First-principles data

When CuCN (space group R3m) is calculated with TASK, the calculated band gap Eg is 3.4 eV.

We ran HISS on AgBTe2 (space group C2/m) and found that its calculated band gap Eg is 0.0 eV.

When CdHgZn2Se4 (space group I-4) is calculated with HSE06, the calculated band gap Eg is 1.4 eV.

When MnSnF6 (manganese tin fluoride) (space group Fm-3m) is calculated with AM05 (remark: not the ground state), the calculated band gap Eg is 0.7 eV.

We ran HSE03 on NiCo2Ge2 (nickel cobalt germanide) (space group P3m1) and found that its calculated band gap Eg is 0.0 eV.

We ran TASK on Rb2NaScCl6 (rubidium sodium scandium chloride) (space group Fm-3m) and found that its calculated band gap Eg is 5.1 eV.

We ran HSE06 on ordered Mg0.5Zn0.5S0.25Se0.75 (space group P3m1) and found that its calculated band gap Eg is 2.6 eV.

When C4N6 (space group Cmce) (at 2 GPa) is calculated with HSE06+D3(BJ), the calculated band gap Eg is 2.9 eV.

When Zn4SSe2Te (space group P-4m2) is calculated with r2SCAN, the calculated band gap Eg is 1.6 eV.

When Ca3STe2 (space group I4/mmm) is calculated with HSE06, the calculated band gap Eg is 2.4 eV.

When RbLi2CuSe2 (space group I4mm) is calculated with HSE06, the calculated band gap Eg is 3.3 eV.

We ran PBEsol on SrZnAgSn2 (space group I-4m2) and found that its calculated band gap Eg is 0.0 eV.

We ran HSE06 on KLuSe2 (potassium lutetium selenide) (space group P-3m1) and found that its calculated band gap Eg is 2.9 eV.

When Ta2VC3 (tantalum vanadium carbide) (space group P4/nmm) is calculated with HSE06, the calculated band gap Eg is 0.0 eV.

We ran HSE06 on SrAg2S2 (strontium silver sulfide) (space group I4_1/amd) and found that its calculated band gap Eg is 3.1 eV.

When SnPt3Ge2 (space group P6/mmm) (on the lattice of SnCo3Ge2) is calculated with HSE06, the calculated band gap Eg is 0.0 eV.

We ran HSE06 on Sn2Ge3C (space group P3m1) (ε_biax = +2.4% in the (10-10) plane, all other strains zero) and found that its calculated band gap Eg is 0.0 eV.

When zincblende MgSe (space group F-43m) is calculated with evGW0@r2SCAN, the calculated band gap Eg is 4.5 eV. In experiments on it, the band gap is 4.05 eV (zinc blende, 300 K).

We ran PBEsol on WCo3Si4 (tungsten cobalt silicide) (space group R3) and found that its calculated band gap Eg is 0.0 eV.

We ran HSE06 on BaLaFeO4 (barium lanthanum iron oxide) (space group I4mm) (remark: doubtful) and found that its calculated band gap Eg is 1.1 eV.

We ran PBEsol on AgGaTe2 (silver gallium telluride) (space group R-3m) and found that its calculated band gap Eg is 0.0 eV. Measurements on AgGaTe2 (I-42d) find a band gap of 1.32 eV.

When CsLaIn2Br6 (cesium lanthanum indium bromide) (space group R3) is calculated with evGW0@r2SCAN, the calculated band gap Eg is 5.5 eV.

When intermetallic WRuIrCo (space group Pmmm) is calculated with HSE06, the calculated band gap Eg is 0.0 eV.

When Ba2CeRuO6 (barium cerium ruthenium oxide) (space group Fm-3m) is calculated with HSE06, the calculated band gap Eg is 0.0 eV.